Formula	Space group	System	Method	Remark	Calculated bandgap energy [eV]	experiment
AlIn5As6	Cm, no. 8	+2% strain along [010], no Poisson relaxation	PBEsol	-	0.00	-
Mg3Sb2	Pn-3m, no. 224	-	HSE06@PBE	-	0.93	Mg3Sb2 (α, P-3m1): band gap 0.82 eV (298 K)
CdPtH6	R-3, no. 148	P = 1.5 GPa	HSE06@PBE	-	1.84	-
In3B4As7	Cm	at 2 GPa	LDA	-	0.00	-
MoSeS	P-3m1, no. 164	under biaxial strain of +1.6% in the (0001) plane	GFN1-xTB (tight binding)	doubtful: it relaxed to a cell whose proportions differ from the given one's by over 8%	0.31	MoSeS (P3m1): optical gap 1.68 eV (film, 1 layer, photoluminescence)
CuZnS2	P3m1, no. 156	under biaxial strain of +3% in the (0001) plane	r2SCAN	-	0.00	-
Y2Sc5GaN8	C222, no. 21	-	optB86b-vdW	-	0.35	-
Zn2C	Pnnm, no. 58	-	r2SCAN	-	0.00	-
Ge3Si8C	Cm, no. 8	-	r2SCAN	-	0.00	-
ZnSiN2	P3m1, no. 156	under biaxial strain of +3% in the (11-20) plane	HSE06@PBE	-	1.66	-
K2NiO2	I4/mmm, no. 139	under biaxial strain of -3.6% in the (001) plane	TASK	-	1.41	-
Ru3Rh	P-6m2	-1.5% biaxial strain in the (0001) plane, other dimensions held	WC	-	0.00	-